{"formula": "MnFePtNi9", "sg": "P4mm", "xc": "MACE-MPA-0 (machine-learned potential)", "volume [Å³/atom]": 11.6}
{"formula": "Cd1 H4 Mg1 O4", "sg": "#12", "xc": "SevenNet-0+D3(BJ) (machine-learned potential)", "volume [Å³/atom]": 9.0}
{"formula": "Hf3 N4 Ti1", "sg": "#221", "xc": "PET-OMAD-S (machine-learned potential)", "volume [Å³/atom]": 10.9}
{"formula": "Si2 V1 Y1", "sg": "#26", "xc": "GGA-PBE", "volume [Å³/atom]": 17.4}
{"formula": "Mo1 Ru3", "sg": "#194", "xc": "GGA-PBE", "volume [Å³/atom]": 14.2}
{"formula": "In4Ga4Se6TeS", "sg": "Amm2", "xc": "GGA-PBEsol", "volume [Å³/atom]": 24.8}
{"formula": "Pb3 Se4 Sn1", "sg": "#221", "xc": "MACE-MPA-0 (machine-learned potential)", "volume [Å³/atom]": 29.6}
{"formula": "vacancy-ordered double perovskite Cs2SnCl6", "sg": "Fm-3m", "xc": "GGA-PBE", "volume [Å³/atom]": 34.4, "measured": "volume 30.97 Å³/atom (diffraction)"}
{"formula": "Ge1 S4 Se4 Si3", "sg": "#1", "xc": "LDA", "volume [Å³/atom]": 22.9}
{"formula": "barium calcium tungstate", "sg": "#87", "xc": "GGA-PBE", "volume [Å³/atom]": 15.2, "measured": "volume 14.81 Å³/atom (diffraction)"}
{"formula": "L10 NiZn", "sg": "P4/mmm", "xc": "GGA-PBE", "volume [Å³/atom]": 12.0, "measured": "volume 12.19 Å³/atom (diffraction)"}
{"formula": "Co2 Fe1 Ni2", "sg": "#12", "xc": "GGA-PBEsol", "volume [Å³/atom]": 10.6}
{"formula": "Ge1 Li1", "sg": "#88", "xc": "GGA-PBE", "volume [Å³/atom]": 17.6, "measured": "volume 17.23 Å³/atom (293 K, diffraction)"}
{"formula": "InAlS3", "sg": "R32", "xc": "PET-MAD-S 1.6+D3(BJ) (machine-learned potential)", "volume [Å³/atom]": 19.4}
{"formula": "Cd6 Se1 Te5", "sg": "#157", "xc": "PET-OMat-S (machine-learned potential)", "volume [Å³/atom]": 35.2}
{"formula": "Ge1 Hf1 O8 Ti1 Zr1", "sg": "#3", "xc": "GGA-PBE", "volume [Å³/atom]": 12.8}
{"formula": "Cd10 S1 Se1 Te8", "sg": "#6", "xc": "GGA-PBE", "remark": "doubtful: it relaxed to a cell whose proportions differ from the given one's by over 8%", "volume [Å³/atom]": 34.1}
{"formula": "Hg2 S4 Se1 Zn3", "sg": "#44", "xc": "Stillinger-Weber (force field)", "volume [Å³/atom]": 22.4}
{"formula": "omega-phase titanium", "xc": "GGA-PBE", "volume [Å³/atom]": 17.2, "measured": "Ti (P63/mmc): volume 17.66 Å³/atom (diffraction)"}
{"formula": "Fe1 Ta3", "sg": "#225", "xc": "EAM (force field)", "volume [Å³/atom]": 15.8}
{"formula": "C3 Ge1 N8 Sn2", "sg": "#6", "xc": "GGA-PBE", "volume [Å³/atom]": 10.2}
{"formula": "N2 Ti1 V1", "sg": "#123", "xc": "PET-OMat-S (machine-learned potential)", "volume [Å³/atom]": 9.2}
{"formula": "LiMg2Pt", "sg": "Fm-3m", "xc": "GGA-PBEsol", "volume [Å³/atom]": 16.1}
{"formula": "Mo1 Ta2", "sg": "#69", "xc": "PET-MAD-S 1.6 (machine-learned potential)", "volume [Å³/atom]": 17.2}